DFT results

Sc5Mn (C2/m) | r²SCAN | shear modulus: 33.6 GPa | Young's modulus: 84.3 GPa | Poisson ratio: 0.25 | density: 3.35 g/cm³ | hydrostatic bulk modulus: 57.1 GPa | universal anisotropy index: 0.98
Br$_6$Cd$_2$InTl (C2/c, No. 15) | r2SCAN+rVV10 | field gradient Vzz (Tl): 4.81 ×10²¹ V/m² | field gradient's asymmetry (Tl): 0.52 | field gradient Vzz (Cd): -8.54 ×10²¹ V/m² | field gradient's asymmetry (Cd): 0.59 | field gradient Vzz (In): -2.03 ×10²¹ V/m² | field gradient's asymmetry (In): 0.08
ScTe5 (Cm) | r2SCAN+rVV10 | mean Bader charge (Sc): 1.62 e | mean Bader charge (Te): -0.32 e
Fe$_3$Si (triiron silicide) (Pm-3n, No. 223) | r²SCAN | states at the Fermi level: 0.39 per eV per atom
Al$_7$Ga$_2$Y$_3$ (Cmmm, No. 65) | r²SCAN | states at the Fermi level per eV per atom of its element (Y 4d): 0.55 | states at the Fermi level per eV per atom of its element (Ga 4s): 0.023 | states at the Fermi level per eV per atom of its element (Ga 4p): 0.13 | states at the Fermi level per eV per atom of its element (Al 3p): 0.18
F$_2$LiO$_2$Os (P2$_1$/c, No. 14) | HSE | theoretical band gap: 1.96 eV
CuLaP$_2$Rh (I-4m2, No. 119) | r²SCAN | absorption of a small sphere in water (400 to 700 nm): 17 μm²/μm³ | absorption of a small sphere in water (700 to 1350 nm): 5.1 μm²/μm³
SnGe3S4 (Pm) | GW (G0W0@r2SCAN) | theoretical band gap: 1.67 eV [lab value: Ge0.75Sn0.25S (Pnma): band gap 1.4 eV (nanostructure, diffuse reflectance)]
ScZrFe2 (P4/mmm) | r²SCAN | formation energy: 0.04 eV/atom
MgPd$_4$Sn (C2/m, No. 12) | r²SCAN | absorption of a small sphere in water (400 to 700 nm): 26 μm²/μm³ | absorption of a small sphere in water (700 to 1350 nm): 5.0 μm²/μm³
Ca$_2$Ga$_4$Pd$_5$ (Fmmm, No. 69) | r²SCAN | electrons per atom (filled shells, Pd 4d): 9.3 | band centre from the Fermi level (filled shells, Pd 4d): -3.47 eV | electrons per atom (filled shells, Ga 4s): 1.3 | band centre from the Fermi level (filled shells, Ga 4s): -6.72 eV | electrons per atom (filled shells, Ga 4p): 2.3 | band centre from the Fermi level (filled shells, Ga 4p): -3.08 eV
Au$_5$Cu$_2$La$_5$ (C2/m, No. 12) | r²SCAN | colour CIELAB (L*): 81 | colour CIELAB (a*): 0.00 | colour CIELAB (b*): 15 | colour CIELAB (C*): 15
Cu$_3$As (tricopper arsenide) (Pm-3m, No. 221) | r²SCAN | colour CIELAB (L*): 72 | colour CIELAB (a*): 8 | colour CIELAB (b*): -6 | colour CIELAB (C*): 10
MgAg6Al6 (P6/mmm) | r²SCAN | plasma frequency: 4.84 eV | rms Fermi velocity: 8.76 ×10⁵ m/s | resistivity times mean free path: 19.5 ×10⁻¹⁶ Ω m² | lowest plasma frequency: 4.79 eV | highest plasma frequency: 4.93 eV | resistivity times mean free path along best axis: 19.2 ×10⁻¹⁶ Ω m²
SrAl$_2$Cl$_8$ (strontium tetrachloroaluminate) (I4$_1$/acd, No. 142) | r2SCAN+rVV10 | electron density of states mass: 0.45 m_e | effective density of conduction states at 300 K: 7.7e+18 per cm³ | distance to the next conduction band: 0.58 eV | hole mass: 18 m_e | hole density of states mass: 16 m_e | effective density of valence states at 300 K: 1.5e+21 per cm³
Ir(SO4)2 (C2/m) | r2SCAN+rVV10 | hole mass (at 10° from c): 1.4 m_e | hole mass (at 10° from the normal to the bc plane): 4.2 m_e | hole mass (along b): 9.5 m_e